According to DFT-PBEsol, NaBiF4 (P4/mmm) has a volume of 14.2 Å³/atom.
At the HISS level, Ti4ZnInO2 (P-6m2) shows a volume of 13.3 Å³/atom.
According to PET-OMat-S (machine-learned potential), Ta2Pt (#139) has a volume of 17.1 Å³/atom.
According to DFT-r2SCAN, CoNiPd (#44) has a volume of 12.2 Å³/atom.
At the rVV10 level, lead selenide (PbSe) (#139) shows a volume of 30.4 Å³/atom. Measurements on PbSe (Fm-3m) find a volume of 28.67 Å³/atom (298 K, diffraction).
According to DFT-r2SCAN, Li4SrSb2 (#166) has a volume of 23.3 Å³/atom.
According to HISS, Cu2ZnBr4 (#111) has a volume of 25.9 Å³/atom.
At the r²SCANh level, ScAlN2 (#115) shows a volume of 12.3 Å³/atom.
According to DFT-r2SCAN, TaNb5Fe2 (#139) has a volume of 16.4 Å³/atom.
At the DFT-PBEsol level, MnFeAl (Fmm2) shows a volume of 11.1 Å³/atom.
According to DFT-r2SCAN, AgSc2AsSe2 (#119) has a volume of 27.8 Å³/atom.
According to DFT-PBEsol, Hg3Te2Cl2 (I213) has a volume of 29.0 Å³/atom. Measurements on it find a volume of 29.01 Å³/atom (diffraction).